* Li4ScPu3Se8 (R-3m): DFT-r2SCAN field gradient Vzz (Sc) -0.121 ×10²¹ V/m², field gradient's asymmetry (Sc) 0.00, quadrupole coupling size (Sc) 0.642 MHz, highest NQR line (Sc) 0.138 MHz
* YCoGa (Pnma): DFT-r2SCAN resistivity times mean free path along worst axis 37.0 ×10⁻¹⁶ Ω m²
* C11H10O3N2S (Cm): r²SCAN+rVV10 volume 9.5 Å³/atom; vs experimental value: volume = 10.10 Å³/atom (293 K, diffraction)
* VFeGaC (P-3m1): DFT-r2SCAN nearest neighbours (Fe–C) 1.95 Å, nearest neighbours (V–C) 2.01 Å, nearest neighbours (Fe–Ga) 2.60 Å
* Sr3Al2Si4 (C2/m): DFT-r2SCAN states at the Fermi level 0.36 per eV per atom
* ordered SrSn0.5Ge1.5 (Pnma): DFT-r2SCAN electrons per atom (filled shells, Ge 4p) 3.3, band centre from the Fermi level (filled shells, Ge 4p) -2.67 eV
* KAgPu2Cl8 (P2/m): r²SCAN+U energy of formation -2.08 eV/atom
* AgIn8Ga2 (Immm): DFT-r2SCAN reflectance (450 nm) 89 %, reflectance (550 nm) 89 %, reflectance (633 nm) 89 %, reflectance (650 nm) 89 %
* La2Rh4PdSn3 (P-4m2): DFT-r2SCAN states at the Fermi level per eV per atom of its element (La 5d) 0.42, states at the Fermi level per eV per atom of its element (La 4f) 0.068, states at the Fermi level per eV per atom of its element (Rh 4d) 0.52, states at the Fermi level per eV per atom of its element (Pd 4d) 0.18, states at the Fermi level per eV per atom of its element (Sn 5s) 0.085, states at the Fermi level per eV per atom of its element (Sn 5p) 0.40
* SrCa2Au (Pnma): DFT-r2SCAN resistivity times mean free path along worst axis 33.9 ×10⁻¹⁶ Ω m², spin polarisation of current 13 %
* Y3MgAgAu2Ga2 (Amm2): DFT-r2SCAN calculated band gap 0.00 eV
* Ag3Mg2PtO6 (C2/m): DFT-r2SCAN elastic constant (C11) 181 GPa, elastic constant (C12) 70.6 GPa, elastic constant (C13) 86.2 GPa, elastic constant (C22) 180 GPa, elastic constant (C23) 85.8 GPa, elastic constant (C33) 380 GPa
* ZrCoSi3 (Cmmm): DFT-r2SCAN colour CIELAB (L*) 75, colour CIELAB (a*) 0.00, colour CIELAB (b*) 2, colour CIELAB (C*) 2
* GdVO2(SeO3)2 (P2_1/m): DFT-r2SCAN electron density of states mass 7.6 m_e, effective density of conduction states at 300 K 5.3e+20 per cm³, distance to the next conduction band of its spin 0.01 eV, distance to the conduction bottom of the other spin 0.00 eV, hole mass 1.1 m_e, hole density of states mass 1.5 m_e
* Ba3NiZn3 (C2/m): DFT-r2SCAN energy of formation -0.12 eV/atom
* Li2MnBr6 (P-31m): DFT-HSE06 sizes of the largest moments within atomic spheres (Mn) 3.57 μB